Calculated properties

Crystal; Space group; System; Functional; Remark; Mean atomic volume [Å³/atom]; experiment
Ga5As4Sb; Cm; +3% uniaxial strain along [010]; DFT-PBEsol; -; 24; -
In2GaAl3N6; Cm; -1.5% biaxial strain in the (001) plane; PET-OMat-S (machine-learned potential); -; 12; -
MoWN2; P3m1, #156; -1.5% biaxial strain in the (0001) plane; PET-MAD-S 1.6 (machine-learned potential); -; 12; -
In2CdSe2Te2; Fmm2, #42; -; MACE-MPA-0 (machine-learned potential); -; 34; -
SnAg3Cu2; Amm2, #38; at 1.5 GPa; DFT-r2SCAN; -; 16; -
α-Zr2N2S; -; -; DFT-PBE; -; 15; volume = 14.43 Å³/atom (diffraction)
Ni3Cu3Sn2; Pm; -1% uniaxial strain along [100]; DFT (LDA); -; 13; -
BiAlO3; R3m; at 5 GPa; PET-MAD-S 1.6 (machine-learned potential); -; 11; -
La3Pd3As4; I-43d; -; DFT-r2SCAN; -; 22; -
AlScN2; I41/amd, #141; -; DFT-PBE; -; 10; -
ZnSiP2; Pmn21, #31; -; DFT-r2SCAN; -; 19; -
YRu3GaBi; P-6m2; -; SevenNet-l3i5 (machine-learned potential); -; 19; -
MnBiO3; R3m, #160; -; DFT-PBE; -; 13; -
Cd6S5Se; P3m1, #156; +1.6% biaxial strain in the (10-10) plane; MACE-MPA-0 (machine-learned potential); -; 27; -
AlGaTi2; Cmmm, #65; -; DFT-PBEsol; -; 15; -
NbTaP2; Pmm2, #25; -; PET-MAD-S 1.6 (machine-learned potential); -; 16; -
zinc-blende CdS; -; -; DFT-PBE; -; 26; volume = 24.81 Å³/atom (diffraction)
HfSi3C4; P3m1, #156; -; DFT-PBEsol; -; 12; -
hexagonal BN; -; +0.75% uniaxial strain along [1-100]; rVV10; -; 9; unstrained BN (P63/mmc): volume = 9.04 Å³/atom (diffraction)
CuLi3F6; R-3, #148; -; SevenNet-0 (machine-learned potential); -; 11; -
NbScCa2O6; P4/mmm, #123; -; rSCAN; -; 13; -
Zr3GeSi2N8; Pm, #6; -; PET-MAD-S 1.6 (machine-learned potential); -; 14; -
Al6P5As; Cm; -; DFT-r2SCAN; -; 21; -
Ni2PtCoSi4; P21/m, #11; +0.8% biaxial strain in the (001) plane; SevenNet-0 (machine-learned potential); -; 13; -
ScRhLi2O4; P-3m1, #164; -; AM05; -; 12; -
Sn2Mo; P6222, #180; -; PET-OMat-S (machine-learned potential); -; 20; -
Al3Ga3N5P; P3m1, #156; -; DFT-r2SCAN; -; 12; -
AlGaInP3; P3m1, #156; -; PW91; -; 23; -
Hg2Cd4STe5; P3m1, #156; +2% uniaxial strain along [0001]; MACE-MPA-0 (machine-learned potential); -; 36; -
Zr2GeSiO8; P3, #143; +0.75% uniaxial strain along [11-20]; rigid-ion Morse (force field); -; 25; -
PtNiFe2B4; Pm, #6; -; DFT-r2SCAN; doubtful; 9; -
TaScSr2O6; P4/mmm, #123; -; PET-OMat-S+D3(BJ) (machine-learned potential); -; 13; -